crystal & symmetry & case & method & volume per atom [Å3/atom] & experimental value \\
\hline
cubic Sr2Ru & Fm-3m & - & OFR2 & 30.8 & - \\
trigonal Mg2ZnAs2 & P3m1 & under biaxial strain of -0.75% in the (0001) plane & DFT-PBEsol & 19.6 & - \\
orthorhombic NbW3 & Immm & at 2 GPa & rev-vdW-DF2 & 16.2 & - \\
monoclinic CuSn2 & C2/m & - & DFT-PBEsol & 20.3 & - \\
InGaAs2 & Cm & - & MACE-MPA-0 (machine-learned potential) & 26.8 & - \\
tetragonal Ba2SrCa7Cd2 & I4mm & - & BEEF-vdW & 42.7 & - \\
orthorhombic ZrRh & Pnma & - & r2SCAN+SOC & 18.1 & volume 19.66 Å³/atom (diffraction) \\
CdHfN2 & R-3m & - & AM05 & 12.4 & - \\
ilmenite zinc metastannate & - & - & r2SCAN+D3(BJ)-ATM & 11.3 & - \\
trigonal GaAl3As2Sb2 & P3m1 & - & MS1 & 26.4 & - \\
rhombohedral Sc2ZnSiO6 & R3 & - & DFT (r2SCAN) & 10.7 & - \\
orthorhombic Eu2Mg2SiGe & Pmc21 & - & MACE-MPA-0 (machine-learned potential) & 24.4 & - \\
trigonal Ti3S5Te & P31m & - & r2SCAN+rVV10 & 21.0 & - \\
trigonal SnTiSe2Te2 & P3m1 & - & rev-vdW-DF2 & 27.8 & - \\
rhombohedral ordered HgSe0.8Te0.2 & R3m & - & r2SCAN-L & 31.6 & - \\
YAuSTe & R-3m & - & HSE12 & 25.3 & - \\
K3Nb2BiO9 & P-3m1 & - & MACE-MPA-0 (machine-learned potential) & 14.1 & - \\
rhombohedral Zn7S2Te5 & R3m & - & PET-MAD-S 1.6 (machine-learned potential) & 25.9 & - \\
rhombohedral TiTa4 & R-3m & under biaxial strain of -1.2% in the (0001) plane & hybrid DFT (HSE06) & 17.6 & - \\
tetragonal CsCaBr3 (cesium calcium bromide) & P4/mbm & - & PBEsol+D3(BJ) & 33.1 & - \\
monoclinic K3RbAg2Bi2 & Pm & - & r2SCAN+D3(BJ)-ATM & 35.8 & - \\
NiPdAg2O4 & P2/m & - & DFT (r2SCAN) & 12.5 & - \\
monoclinic AlB3As4 & Cm & - & DFT-PBEsol & 15.7 & - \\
orthorhombic BaSrZnP2 & Cmc21 & - & DFT (r2SCAN) & 26.9 & - \\